DFT results

Within DFT (PBE), Ba2YCu5S6 (C2/m) is found to have a minimum distance from Y to its nearest neighbors of 2.735 Å and a maximum first-shell bond length around yttrium of 2.775 Å. PdPtSn<sub>8</sub> (No. 21) (+3% uniaxial strain along [100]) was studied in r2SCAN meta-GGA, where its calculated band gap equals 0.00 eV. Within DFT (PBEsol), TlGaSeTe (Fmmm) (+1.6% uniaxial strain along [100]) is found to have a maximum first-shell bond length around selenium of 2.461 Å and an average strain perpendicular to the loading direction of -0.432 %. MnWO4 (P2/c) was studied in DFT (PBEsol), where its magnetization M equals 0.83 μB/atom. In experiments on Fe0.25Pt0.75 (alloy, Fm-3m), the saturation moment per atom is 0.94 μB (4.2 K, magnetization). L12 Pt<sub>3</sub>Fe (No. 221) was studied in revPBE (remark: not the ground state), where its magnetization M equals 1.09 μB/atom. Within rev-vdW-DF2, Hg2SeTe (C2/m) is found to have a ΔH<sub>f</sub> of 0.01 eV atom⁻¹. ScNbVMo (No. 6) (+2.25% uniaxial strain along [100]) was studied in vdW-DF-cx, where its N(E) within ~0.2 eV of E<sub>F</sub> equals 1.298 states/eV per atom and its average Fermi velocity equals 2.816 10⁵ m/s. As measured, Na2O (Fm-3m) has a volume of 14.25 Å³/atom (diffraction). Na<sub>2</sub>O (No. 224) was studied in r2SCAN meta-GGA, where its volume equals 20.7 Å³ per atom. Within RPBE, AuCdGe8 (Cmmm) (remark: doubtful) is found to have a N(E) within ~0.2 eV of E<sub>F</sub> of 0.406 states/eV per atom. Pb5STe4 (I4/mmm) (at 2 GPa) was studied in DFT (PBE), where its volume equals 32.4 Å³ per atom. YSc<sub>2</sub>AlN<sub>4</sub> (No. 69) was studied in DFT (PBEsol), where its energy per atom referenced to the Pmm2 atomic arrangement equals 2.109 meV per atom. Within PW91, Zn<sub>4</sub>TeSe<sub>2</sub>S (No. 111) is found to have a Debye temperature (elastic) of 252.8 K. Within r2SCAN meta-GGA, CoIr<sub>3</sub>Ni<sub>2</sub>Si<sub>3</sub> (No. 156) is found to have a N(E) within ~0.2 eV of E<sub>F</sub> of 0.485 states/eV per atom, a spin polarization ratio near the Fermi energy of -21.02 % and a largest local magnetic moment (spin contribution) of 1.407 Bohr magnetons. When SiO2 (P42/mnm) is measured, the optical gap is 8.75 eV (single crystal, 290 K, optical absorption threshold). Within PW91, SiO<sub>2</sub> (No. 15) is found to have a calculated minimum direct energy gap of 5.881 eV. Within DFT (PBEsol), Hf<sub>3</sub>Ta<sub>3</sub>BC<sub>5</sub> (No. 8) (+1.6% biaxial strain in the (001) plane) is found to have a maximum first-shell bond length around carbon of 2.339 Å and an out-of-plane strain ε<sub>⊥</sub> for the (001) orientation of -0.946 %. SrMgB<sub>8</sub> (No. 31) was studied in MACE-MPA-0 (machine-learned potential), where its ΔH<sub>f</sub> equals -0.05 eV atom⁻¹. CSi3 (R3m) was studied in GFN1-xTB (tight binding), where its volume equals 16.3 Å³ per atom. Within DFT (PBEsol), Pr2CuS4 (I4/mmm) is found to have a N(E) within ~0.2 eV of E<sub>F</sub> of 2.355 states/eV per atom, a spin polarization ratio near the Fermi energy of 95.31 % and a largest local magnetic moment (spin contribution) of 1.891 Bohr magnetons. Mg<sub>2</sub>CdZn<sub>3</sub>O<sub>6</sub> (No. 8) (-0.75% uniaxial strain along [001]) was studied in DFT (PBEsol) (remark: without LO-TO splitting), where its ω<sub>max</sub>(Γ) equals 577 cm^-1. Within HSE06@PBE, GeSi<sub>5</sub>N<sub>8</sub> (No. 6) (+1.6% uniaxial strain along [100]) is found to have a calculated minimum direct energy gap of 5.564 eV. Within r²SCAN+D3(BJ), Ag3Al5 (P4/mmm) (+3% biaxial strain in the (001) plane) is found to have a calculated band gap of 0.00 eV. NaMoC3 (Pm-3m) was studied in DFT-LDA, where its ΔH<sub>f</sub> equals 1.60 eV atom⁻¹. Ba<sub>4</sub>Hf<sub>2</sub>ZrTiO<sub>12</sub> (No. 107) was studied in HSE06 hybrid DFT, where its calculated band gap equals 4.12 eV. CaAgCoAs<sub>2</sub> (No. 119) was studied in DFT (PBE), where its a-axis length equals 4.184 Å, its lattice parameter c equals 10.93 Å, its crystal density equals 6.191 g/cm³, its mean nearest-neighbour distance equals 2.676 Å, its minimum distance from Co to its nearest neighbors equals 2.537 Å and its maximum first-shell bond length around cobalt equals 2.537 Å.